First-principles data

| formula | symmetry | system | theory | remark | calculated band gap [eV] | expt. |
|---|---|---|---|---|---|---|
| HfSnO4 | P4/mmm | - | r2SCAN meta-GGA | - | 1.44 | - |
| MgLaYO4 | I4mm | - | DFT (PBE) | - | 2.83 | - |
| indium fluoride | Fm-3m | lattice parameters set to BiF3 values | PW91 | - | 0.00 | unstrained InF3 (R-3c): band gap 8.2 eV |
| ordered Ga0.5Al0.5N | P3m1 | - | GW (G0W0@PBE) | - | 3.92 | - |
| rutile tin dioxide | - | +1.2% [001]/[100] shear strain | GW (G0W0@PBE) | - | 2.28 | unstrained SnO2 (P42/mnm): band gap 3.6 eV (300 K, optical) |
| NaLiNb2Se6 | R3 | - | HSE03 | - | 0.88 | - |
| NaNO2 | Imm2 | +0.8% uniaxial strain along [010] | GW (G0W0@PBE) | - | 6.61 | unstrained NaNO2 (Imm2): optical gap 3.14 eV (293.15 K, optical absorption edge) |
| ZnSnCSe | I212121 | uniaxial strain ε = +0.75% along [010] | DFT (PBE) | doubtful: the gap is so narrow that the bands may be crossed or inverted | 0.02 | - |
| AlB5N6 | P-6m2 | - | HSE06@PBE | - | 4.12 | - |
| TiMo3CN3 | P3m1 | +3.38% [1-100]/[0001] shear strain | r2SCAN meta-GGA | - | 0.00 | - |
| In2GaAlO6 | P-6m2 | -0.75% isotropic strain within the (0001) plane | PBE0@PBE | - | 3.95 | - |
| Li2Cd2NSb | R3m | - | DFT (PBEsol) | - | 0.00 | - |